* MoNiP2 (No. 194): PBEsol electron-phonon resistivity at 300 K along the direction of highest conductivity 20.37 μΩ·cm, resistivity anisotropy ρ_max/ρ_min 1.02, electrical resistivity of a square nanowire 8 nm wide at 300 K 39.6 μΩ·cm
* moncheite (PtTe2): r2SCAN electron-phonon resistivity at 300 K along the direction of highest conductivity 32.96 μΩ·cm, resistivity anisotropy ρ_max/ρ_min 1.02, ρph(77 K) from Ziman's formula with r2SCAN 6.42 μΩ·cm, r2SCAN relative temperature coefficient of the electron-phonon resistivity, d(ln ρ)/dT, at 300 K 0.35 % per K, electron transport lifetime τtr at 300 K (Drude model, r2SCAN) 11.6 fs, unscreened plasma frequency ωp from the r²SCAN functional 3.55 eV; vs measured: plasma energy 3.43 eV (in the basal plane, 10 K, Drude-Lorentz fit to infrared conductivity)
* LaRh (No. 62): PBEsol electron-phonon resistivity at 300 K along the direction of highest conductivity 29.77 μΩ·cm, resistivity anisotropy ρ_max/ρ_min 2.09, phonon-limited electrical resistivity at 77 K from the Ziman formula 9.20 μΩ·cm, temperature coefficient of resistivity (TCR) due to electron-phonon scattering at 300 K 0.34 % per K, Drude relaxation time at 300 K 14.3 fs, PBEsol plasma energy 2.86 eV
* Pd2PtCdTl2 (Cmmm): PBEsol electron-phonon resistivity at 300 K along the direction of highest conductivity 5.74 μΩ·cm, resistivity anisotropy ρ_max/ρ_min 4.19, electrical resistivity of a square nanowire 8 nm wide at 300 K 13.3 μΩ·cm
* LaSnH (No. 63): PBEsol electron-phonon resistivity at 300 K along the direction of highest conductivity 23.88 μΩ·cm, resistivity anisotropy ρ_max/ρ_min 2.44, phonon-limited electrical resistivity at 77 K from the Ziman formula 5.84 μΩ·cm, temperature coefficient of resistivity (TCR) due to electron-phonon scattering at 300 K 0.42 % per K, Drude relaxation time at 300 K 17.3 fs, PBEsol plasma energy 2.77 eV
* IrSb (P63/mmc): r2SCAN electron-phonon resistivity at 300 K along the direction of highest conductivity 20.47 μΩ·cm, resistivity anisotropy ρ_max/ρ_min 1.43, ρph(77 K) from Ziman's formula with r2SCAN 4.98 μΩ·cm, r2SCAN relative temperature coefficient of the electron-phonon resistivity, d(ln ρ)/dT, at 300 K 0.342 % per K, electron transport lifetime τtr at 300 K (Drude model, r2SCAN) 4.7 fs, unscreened plasma frequency ωp from the r²SCAN functional 6.73 eV
* Lu3Si3B2H (P-62m): PBEsol electron-phonon resistivity at 300 K along the direction of highest conductivity 28.25 μΩ·cm, resistivity anisotropy ρ_max/ρ_min 1.37, phonon-limited electrical resistivity at 77 K from the Ziman formula 3.11 μΩ·cm, temperature coefficient of resistivity (TCR) due to electron-phonon scattering at 300 K 0.43 % per K, Drude relaxation time at 300 K 9.7 fs, PBEsol plasma energy 4.02 eV
* BaPd2As2 (P4/mmm): r2SCAN electron-phonon resistivity at 300 K along the direction of highest conductivity 23.04 μΩ·cm, resistivity anisotropy ρ_max/ρ_min 2.25, ρph(77 K) from Ziman's formula with r2SCAN 5.73 μΩ·cm, r2SCAN relative temperature coefficient of the electron-phonon resistivity, d(ln ρ)/dT, at 300 K 0.347 % per K, electron transport lifetime τtr at 300 K (Drude model, r2SCAN) 9.6 fs, unscreened plasma frequency ωp from the r²SCAN functional 4.24 eV